C10H9N3O2 (P-1): calculated and measured properties

Volume: calculated: r²SCAN+rVV10 9.34 Å³/atom | expt.: 9.86 Å³/atom (100 K, diffraction); 9.97 Å³/atom (296 K, diffraction)